Calculated properties

Calculations on trizirconium tetranitride (space group Fd-3m) with PET-OMat-S (machine-learned potential) yield a volume of 14 Å³ per atom. Experiment gives Zr3N4 (I-43d) a volume of 10.94 Å³/atom (diffraction). Calculations on Fe2MnNi (space group P2/m) with SevenNet-l3i5 (machine-learned potential) yield a volume of 11 Å³ per atom. With PBE+D3, we obtain for Hg8S3Se3Te2 (space group P3m1) a volume of 30 Å³ per atom. Calculations on LiRuIn2 (space group Fm-3m) (ε_biax = +3% in the (110) plane) with LDA yield a volume of 17 Å³ per atom. As measured, unstrained LiRuIn2 (Fm-3m) has a volume of 16.69 Å³/atom (diffraction). Calculations on In3GaAs4 (space group R3m) (+1.2% uniaxial strain along [0001]) with rev-vdW-DF2 yield a volume of 28 Å³ per atom. With r2SCAN, we obtain for TaMoC2 (space group P4/mmm) a volume of 11 Å³ per atom. With optB88-vdW, we obtain for wolfram a volume of 16 Å³ per atom. Measurements on W (Im-3m) find a volume of 15.85 Å³/atom (298 K, diffraction). With PBE, we obtain for C16 Zr2Ni (ε_biax = +2% in the (001) plane) a volume of 19 Å³ per atom. When unstrained Zr2Ni (I4/mcm) is measured, the volume is 18.47 Å³/atom (diffraction). With PBE, we obtain for BaCrS2 (space group P4/nmm) a volume of 24 Å³ per atom. Calculations on BaCaHf2O6 (space group Fm-3m) with PBE yield a volume of 14 Å³ per atom. With EAM (force field), we obtain for cobalt monoaluminide (space group P3m1) (remark: doubtful: it relaxed to a cell whose proportions differ from the given one's by over 8%) a volume of 14 Å³ per atom. Calculations on ordered In0.5Ga0.5N (space group P3m1) with vdW-DF-C09 yield a volume of 14 Å³ per atom. With PBE, we obtain for CoPt2NiSi4 (space group Pm) (ε_biax = +1.5% in the (001) plane) a volume of 14 Å³ per atom. Calculations on ZrPtS4 (space group P2/m) with PET-MAD-S 1.6+D3(BJ) (machine-learned potential) yield a volume of 21 Å³ per atom. Calculations on KI (space group Fm-3m) (-1% uniaxial strain along [110]) with PBEsol yield a volume of 43 Å³ per atom. In the lab, unstrained KI (Fm-3m) shows a volume of 44.09 Å³/atom (diffraction). With Stillinger-Weber (force field), we obtain for CdZnSSe (space group P3m1) (P = 2 GPa) a volume of 23 Å³ per atom. With r2SCAN, we obtain for RbVCl3 (space group P63/mmc) (ε_biax = +2.25% in the (0001) plane) a volume of 27 Å³ per atom. In the lab, unstrained RbVCl3 (P63/mmc) shows a volume of 25.77 Å³/atom (diffraction). With SevenNet-l3i5 (machine-learned potential), we obtain for ordered W0.5Mo0.5O3 (space group P4/n) (ε_biax = +1% in the (001) plane) (remark: doubtful) a volume of 15 Å³ per atom. With PBE, we obtain for Li6O2ClBr (space group P4/mmm) a volume of 12 Å³ per atom. Calculations on sodium bismuth disulfide (space group I41/amd) with PBE+D3(BJ) yield a volume of 23 Å³ per atom. Calculations on Cu4NH (space group P-43m) (ε_biax = +2.4% in the (001) plane) with PBE+D3 yield a volume of 11 Å³ per atom. With ADP (force field), we obtain for Ta (space group Im-3m) a volume of 18 Å³ per atom. Experimentally, it has a volume of 18.01 Å³/atom (diffraction). Calculations on ordered Mg0.75Zn0.25O (space group Cmmm) with PBEsol yield a volume of 9 Å³ per atom. With SevenNet-l3i5 (machine-learned potential), we obtain for HfSnO2Te2 (space group Cmmm) (P = 16 GPa) (remark: doubtful: it relaxed to a cell whose proportions differ from the given one's by over 8%) a volume of 19 Å³ per atom.